Calculated properties

r2SCAN gives a (101̄1) slab of NbTiLa₂O₃N₃ in R3, #146 a γ_surf of 1.63 J/m².

r2SCAN+rVV10 gives Be₅MgAs₂Se₃ in Imm2, #44 an E_form of -0.64 eV atom⁻¹.

r2SCAN predicts that USi₃ in Pm3̄m, #221 has a maximum atomic magnetic moment μ_max of 1.07 μB, a saturation magnetisation μ_0M_s of 0.00 T, a spin polarization ratio at the Fermi energy (absolute value) of 0.00 % and an energy of the lowest non-ferromagnetic order relative to the ferromagnetic state of -34 meV per magnetic atom.

r2SCAN predicts that BiBO₃ in Cc, #9 has a volume of 12.9 Å3/atom. As measured, BiBO3 (P21/c) has a volume of 13.07 Å³/atom (diffraction).

r2SCAN+rVV10 predicts that W₅NbB₃ in Ima2, #46 has a volume of 12.4 Å3/atom.

r2SCAN+rVV10 predicts that ordered AgInTe₀.₅Se₁.₅ in C2, #5 has an E_form of -0.45 eV atom⁻¹.

Boltzmann equation in r2SCAN, with Si's mass set to 72.6 predicts that Zn2GeSiN4 in P21 (temperature: 300, grain: 20, mass of: Si, mass: 72.6) has a mean LTC at 300 K and 20 nm grain size from BTE calculations with the r2SCAN meta-GGA after changing one element's atomic mass of 6.16 W/mK.

r2SCAN gives ordered CsHg₀.₇₅Zn₀.₂₅In₀.₅Al₀.₅Te₃ in C2/c, #15 a shear modulus of 9 GPa and a modulus of elasticity of 23 GPa.

r2SCAN predicts that Al4Si3O12 in I-42d has a shear modulus of 123 GPa and a modulus of elasticity of 310 GPa.

r2SCAN+rVV10 predicts that a (101̄2) slab of Mg₂HoS₃ in P3̄m1, #164 has a work function φ of 2.41 eV.

r2SCAN+rVV10 predicts that a (213̄0) slab of BeLiSb in P6₃mc, #186 has a γ_surf of 0.89 J/m².

r2SCANh gives Ti₂CaO₅ in Pmmn, #59 an electronic contribution to the dielectric constant of 3.79, a min. optical phonon freq. (Γ point) of 83 cm-1 and a maximum zone-center phonon frequency with LO-TO splitting of 991 cm-1.

r2SCAN gives Mo₄W₄V in Fmmm, #69 a magnetic moment of 0.00 μB/atom.

DD-r2SCANH with spin-orbit coupling gives ZnLa₂O₄ in Pnma, #62 a calculated energy band gap of 5.35 eV.

r2SCAN gives V₂P₃ in C2/m, #12 a calculated energy band gap of 0.00 eV.

r2SCAN, harmonic predicts that Pt₄Li₃Ge in Im3̄m, #229 has a frequency of the lowest-lying optic mode at the Brillouin-zone centre (r²SCAN, imaginary taken as negative) of 75 cm-1, a highest optical phonon frequency at the Gamma point calculated with r2SCAN without LO/TO splitting of 449 cm-1, a lowest r2SCAN vibrational frequency among modes that double the unit cell (negative for an imaginary mode) of 56 cm-1, a most negative vibrational frequency with the r2SCAN meta-GGA (0 if all frequencies are real) of 0 cm-1, an ω_max (r2SCAN) of 482 cm-1 and a mean phonon wavenumber at the r²SCAN level of 238 cm-1.

r2SCAN+rVV10 gives the (001) surface of Ge5P12Se5 in Pm a γ_surf of 0.20 J/m².

perturbation theory (r2SCAN) gives Au₂PdSiSe₄ in Ibam, #72 (temperature: 900, bands: hse06, carriers: holes, doping: 19) a high-frequency dielectric constant ε∞ used in the AMSET calculation of 8.4.

r2SCAN+rVV10 predicts that Al₂MgGeN₄ in Pmn2₁, #31 has a magnetic moment of 0.00 μB/atom.

AMSET without the carriers' screening of phonons (r2SCAN's bands fitted to HSE06's, with spin-orbit coupling) predicts that Pb₄SrSe₅ in I4/mmm, #139 (temperature: 600, bands: hse06, carriers: electrons, doping: 19) has an AMSET-calculated electron mobility μe at 600 K of 84 cm² V⁻¹ s⁻¹, an electron drift mobility along the second-best axis at T = 600 K from AMSET of 115 cm² V⁻¹ s⁻¹, a Fröhlich scattering fraction for electrons in the impurity-free crystal at 600 K of 98 %, a Fröhlich scattering rate for electrons in the pristine material at 600 K of 117.6 per ps, an AMSET carrier mobility at an n-type doping level of 10¹⁹ cm⁻³ and T = 600 K of 78 cm² V⁻¹ s⁻¹ and an electrical conductivity σ calculated with AMSET for 10¹⁹ cm⁻³ electron doping at 600 K of 126 S/cm.

derived from AMSET without the carriers' screening of phonons (r2SCAN's bands fitted to HSE06's, with spin-orbit coupling), and from the phonons' Boltzmann equation (r2SCAN) predicts that Cs2BiVO6 in Pnma (temperature: 300) has a dimensionless figure of merit at 900 K, optimised over electron concentration, with the phonon thermal conductivity scaled from 300 K of 0.36.

r2SCAN predicts that KI in P6₃/mmc, #194 has a mass density of 3.08 g/cc, an energy relative to competing phases of 21 meV atom⁻¹ and a crystal binding energy relative to isolated atoms of 2.74 eV atom⁻¹. Experiment gives KI (Fm-3m) a density of 3.13 g/cm³ (theoretical density) and a cohesive energy of 125.1 kcal/mol.

r2SCAN predicts that AgLa₃ in P4/mmm, #123 (remark: the magnetic order is undecided) has a maximum atomic magnetic moment μ_max of 0.19 μB, a saturation magnetisation μ_0M_s of 0.08 T, a spin polarization ratio at the Fermi energy (absolute value) of 13 % and an energy of the lowest non-ferromagnetic order relative to the ferromagnetic state of 2 meV per magnetic atom.

r2SCAN+rVV10 gives a (100) slab of K₄GeTe₄ in P4̄3n, #218 a γ_surf of 0.26 J/m².